Computed values

Formula  Space group  System  measured  Functional  Remark  Result
HfNbN2  Ama2  -  -  DFT (PBE)  -  crystallographic density Dx 11.05 g/cc; average nearest-neighbour interatomic distance 2.235 angstrom; unit-cell parameter a 5.511 angstrom; b lattice parameter 10.63 angstrom; lattice constant c 6.143 angstrom
FePb2TaO6  Fm-3m, cubic  -1% axial strain in the [001] direction  -  DFT (PBE)  not the ground state  crystallographic density Dx 9.834 g/cc; average nearest-neighbour interatomic distance 2.143 angstrom; shortest O–neighbor distance in the first coordination shell 1.972 angstrom; distance from O to its farthest first-shell neighbor 2.022 angstrom; strain averaged over the two transverse directions -1.642 %
PdSi  Pm-3m, cubic  at a pressure of 1.5 GPa  PdSi (Pnma) at ambient pressure: density = 7.69 g/cm³  DFT (PBEsol)  -  crystallographic density Dx 8.165 g/cc; average nearest-neighbour interatomic distance 2.609 angstrom; min. NN distance for Pd 2.609 angstrom
Bi2O2Te  I4/mmm, tetragonal  -  a = 3.98, c = 12.7 Å (tetragonal layered)  DFT (PBEsol)  -  crystallographic density Dx 9.650 g/cc; average nearest-neighbour interatomic distance 2.549 angstrom; unit-cell parameter a 3.968 angstrom; lattice constant c 12.62 angstrom; average distance from the Te site to its 20 nearest neighbors 3.645 angstrom
ordered Si0.5Ge0.5  R3m, rhombohedral  -  -  DFT (PBEsol)  -  crystallographic density Dx 3.941 g/cc; average nearest-neighbour interatomic distance 2.395 angstrom; unit-cell parameter a 3.910 angstrom; lattice constant c 48.08 angstrom; average distance from the Ge site to its 4 nearest neighbors 2.398 angstrom
ZrRuN2  R-3m, rhombohedral  -  -  DFT (PBE)  -  crystallographic density Dx 8.568 g/cc; average nearest-neighbour interatomic distance 2.198 angstrom; unit-cell parameter a 3.316 angstrom; lattice constant c 13.45 angstrom; average distance from the Ru site to its 6 nearest neighbors 2.176 angstrom
TlAg2I3  Cmcm, orthorhombic  -  -  DFT (PBEsol)  -  crystallographic density Dx 6.361 g/cc; average nearest-neighbour interatomic distance 2.927 angstrom; unit-cell parameter a 10.51 angstrom; b lattice parameter 14.16 angstrom; lattice constant c 5.616 angstrom; average distance from the Tl site to its 8 nearest neighbors 3.641 angstrom
Pt5CoSi2Ge  Pm  -  -  DFT (PBEsol)  -  crystallographic density Dx 15.25 g/cc; average nearest-neighbour interatomic distance 2.392 angstrom; unit-cell parameter a 6.319 angstrom; b lattice parameter 3.598 angstrom; lattice constant c 6.378 angstrom; cell angle beta (conventional cell) 119.1 °
Al2AsBi  P3m1, trigonal  -  -  DFT (LDA)  -  crystallographic density Dx 5.269 g/cc; average nearest-neighbour interatomic distance 2.541 angstrom; unit-cell parameter a 4.206 angstrom; lattice constant c 13.90 angstrom; average distance from the Bi site to its 4 nearest neighbors 2.668 angstrom
Ag4In7Sn  P-43m, cubic  -  -  DFT (PBE)  -  crystallographic density Dx 7.514 g/cc; average nearest-neighbour interatomic distance 2.895 angstrom; unit-cell parameter a 6.689 angstrom; average distance from the Ag site to its 8 nearest neighbors 2.896 angstrom
Zr3Ge3N8  R3, rhombohedral  -  -  DFT (PBEsol)  -  crystallographic density Dx 5.735 g/cc; average nearest-neighbour interatomic distance 1.898 angstrom; unit-cell parameter a 9.412 angstrom; lattice constant c 6.834 angstrom; average distance from the Zr site to its 4 nearest neighbors 2.117 angstrom
Ca2HfZrO6  P4/mmm  -  -  DFT (PBEsol)  -  crystallographic density Dx 5.429 g/cc; average nearest-neighbour interatomic distance 2.208 angstrom; unit-cell parameter a 4.085 angstrom; lattice constant c 8.172 angstrom; average distance from the Ca site to its 12 nearest neighbors 2.889 angstrom
GeSSe  C2/m, monoclinic  -  GeSSe (α): density = 4 g/cm³  r2SCAN+D3(BJ)  -  crystallographic density Dx 4.745 g/cc; average nearest-neighbour interatomic distance 2.456 angstrom; unit-cell parameter a 13.46 angstrom; b lattice parameter 3.508 angstrom; lattice constant c 6.049 angstrom; cell angle beta (conventional cell) 115.8 °
AlB5As6  P-6m2  -  -  PBE+D3(BJ)  -  crystallographic density Dx 3.846 g/cc; average nearest-neighbour interatomic distance 2.035 angstrom; unit-cell parameter a 3.524 angstrom; average distance from the As site to its 3 nearest neighbors 2.035 angstrom
PbSrSn2O6  Fm-3m  -  -  DFT (PBEsol)  -  crystallographic density Dx 7.751 g/cc; average nearest-neighbour interatomic distance 2.202 angstrom; unit-cell parameter a 8.135 angstrom; average distance from the Sn site to its 6 nearest neighbors 2.034 angstrom
BiAlO3  P3m1  -  BiAlO3 (perovskite, R3c): density = 8.201 g/cm³ (from unit-cell volume)  PBE+D3(BJ)  -  crystallographic density Dx 7.124 g/cc; average nearest-neighbour interatomic distance 2.011 angstrom; unit-cell parameter a 3.333 angstrom; lattice constant c 6.881 angstrom; average distance from the Bi site to its 6 nearest neighbors 2.362 angstrom
Pb2NbZrO6  P4/mmm  -  -  DFT (PBE)  -  crystallographic density Dx 8.145 g/cc; average nearest-neighbour interatomic distance 2.223 angstrom; unit-cell parameter a 4.136 angstrom; lattice constant c 8.278 angstrom; average distance from the Nb site to its 6 nearest neighbors 2.050 angstrom
As2SeTe2  C2/m, monoclinic  -  -  PBE+D3(BJ)  -  crystallographic density Dx 6.283 g/cc; average nearest-neighbour interatomic distance 2.622 angstrom; unit-cell parameter a 14.40 angstrom; b lattice parameter 3.936 angstrom; lattice constant c 9.070 angstrom; cell angle beta (conventional cell) 95.55 °
Sb2Se3  Pnnm, orthorhombic  -  Sb2Se3 (orthorhombic, Pnma): density = 5.81 g/cm³  PBE+D3(BJ)  -  crystallographic density Dx 6.168 g/cc; average nearest-neighbour interatomic distance 2.694 angstrom; unit-cell parameter a 9.890 angstrom; b lattice parameter 13.18 angstrom; lattice constant c 3.970 angstrom; average distance from the Sb site to its 3 nearest neighbors 2.767 angstrom
TlCuSnN2  P-4m2, tetragonal  -  -  DFT (PBEsol)  -  crystallographic density Dx 7.803 g/cc; average nearest-neighbour interatomic distance 2.283 angstrom; unit-cell parameter a 3.809 angstrom; lattice constant c 6.083 angstrom; average distance from the Sn site to its 4 nearest neighbors 2.160 angstrom
AuAg2Sn  P-6m2, hexagonal  -  -  DFT (PBEsol)  -  crystallographic density Dx 11.75 g/cc; average nearest-neighbour interatomic distance 2.886 angstrom; unit-cell parameter a 3.040 angstrom; lattice constant c 9.383 angstrom; average distance from the Sn site to its 12 nearest neighbors 3.030 angstrom
MgCuP  P-62m  -  -  DFT (PBE)  -  crystallographic density Dx 4.413 g/cc; average nearest-neighbour interatomic distance 2.496 angstrom; unit-cell parameter a 6.366 angstrom; lattice constant c 3.822 angstrom; average distance from the Cu site to its 4 nearest neighbors 2.459 angstrom
Fe2Pb  P63/mmc, hexagonal  -  -  DFT (PBEsol)  -  crystallographic density Dx 11.62 g/cc; average nearest-neighbour interatomic distance 2.598 angstrom; unit-cell parameter a 4.454 angstrom; lattice constant c 5.304 angstrom; average distance from the Pb site to its 11 nearest neighbors 2.762 angstrom
zinc-blende GaN  F-43m, cubic  -  density = 6.095 g/cm³ (zincblende), a = 4.5 Å (cubic)  DFT (PBE)  -  crystallographic density Dx 5.907 g/cc; average nearest-neighbour interatomic distance 1.970 angstrom; unit-cell parameter a 4.549 angstrom; min. NN distance for Ga 1.970 angstrom
Al3N2P  P3m1, trigonal  -  -  DFT (PBEsol)  -  crystallographic density Dx 2.924 g/cc; average nearest-neighbour interatomic distance 1.969 angstrom; unit-cell parameter a 3.328 angstrom; lattice constant c 16.57 angstrom; mean distance between the Al site and its first-shell neighbors 1.964 angstrom
InGaAl2Sb4  Pmm2, orthorhombic  -  -  DFT (PBEsol)  -  crystallographic density Dx 4.979 g/cc; average nearest-neighbour interatomic distance 2.673 angstrom; unit-cell parameter a 4.410 angstrom; b lattice parameter 8.836 angstrom; lattice constant c 6.210 angstrom; average distance from the Sb site to its 4 nearest neighbors 2.700 angstrom
AsAl2BN4  Pm, monoclinic  -  -  DFT (PBE)  -  crystallographic density Dx 4.159 g/cc; average nearest-neighbour interatomic distance 1.766 angstrom; unit-cell parameter a 5.188 angstrom; b lattice parameter 2.885 angstrom; lattice constant c 5.222 angstrom; cell angle beta (conventional cell) 90.42 °
La2NiZnSe6  R-3, rhombohedral  -  -  DFT (PBE)  -  crystallographic density Dx 6.323 g/cc; average nearest-neighbour interatomic distance 2.593 angstrom; unit-cell parameter a 7.401 angstrom; lattice constant c 14.55 angstrom; average distance from the Se site to its 2 nearest neighbors 2.550 angstrom
YSc4GaN6  Cm, monoclinic  -  -  DFT (r2SCAN)  -  crystallographic density Dx 4.953 g/cc; average nearest-neighbour interatomic distance 2.188 angstrom; unit-cell parameter a 10.22 angstrom; b lattice parameter 4.559 angstrom; lattice constant c 6.441 angstrom; cell angle beta (conventional cell) 109.2 °
SnO  Fm-3m  -  SnO (tetragonal, P4/nmm): density = 6.446 g/cm³  rev-vdW-DF2  -  crystallographic density Dx 6.786 g/cc; average nearest-neighbour interatomic distance 2.545 angstrom; unit-cell parameter a 5.090 angstrom; min. NN distance for Sn 2.545 angstrom
ordered Ta0.5Nb0.5C  R-3m, rhombohedral  -  -  DFT (PBE)  -  crystallographic density Dx 10.99 g/cc; average nearest-neighbour interatomic distance 2.236 angstrom; unit-cell parameter a 3.167 angstrom; lattice constant c 15.54 angstrom; average distance from the Ta site to its 6 nearest neighbors 2.231 angstrom
Zn3HgS3Se  Pm  -  -  DFT (PBEsol)  -  crystallographic density Dx 5.539 g/cc; average nearest-neighbour interatomic distance 2.371 angstrom; unit-cell parameter a 6.454 angstrom; b lattice parameter 3.890 angstrom; lattice constant c 6.829 angstrom; cell angle beta (conventional cell) 90.44 °